Simulation summary

According to r2SCAN+D3(BJ), CTe2 [P42/mnm] has a cell volume per atom of 36.5 Å3/atom.

According to TM, orthorhombic Li₂MgCl₄ [No. 65] has a calculated bandgap energy of 6.23 eV.

At the PET-MAD-S 1.6 (machine-learned potential) level, monoclinic B₆P₅As [No. 8] shows an incompressibility of 165 GPa.

At the r2SCAN+rVV10 level, Sn2H2Cl4 [P21/c] (at 0.5 GPa) shows a hole eff. mass (directional harmonic avg.) of 1.904 m_e.

According to HSE06+D3, β-As2Te3 [R-3m] (+0.8% uniaxial strain along [0001]) has a unit-cell parameter a of 4.018 Å, a unit-cell edge length c of 29.58 Å, a volumetric mass density of 6.416 g/cm³, a mean nearest-neighbour (NN) spacing of 2.834 Å, a shortest Te nearest-neighbour distance of 2.803 Å and a distance from Te to its farthest first-shell neighbor of 2.957 Å. As measured, unstrained As2Te3 (R-3m) has a = 4.047, c = 29.492 Å (300 K, powder diffraction). As measured, unstrained As2Te3 (monoclinic, C2/m) has a density of 6.25 g/cm³.

According to HSE, tetragonal Ba₃In₂O₆ [No. 139] (remark: doubtful) has a reflectance at 589 nm of 11.88 %.

According to PBEsol+SOC, tetragonal HfFe₂B₂ [No. 139] has an electronic DOS in a window of about ±0.4 eV centered on the Fermi energy of 0.629 states/eV per atom, a maximum site-projected spin moment of 1.396 μ_B and a highest atom-resolved orbital moment mL in absolute value of 0.034 μ_B.

At the SevenNet-l3i5 (machine-learned potential) level, monoclinic gallium orthoarsenate [No. 14] (remark: without LO-TO splitting) shows an ω_max(Γ) of 747 1/cm.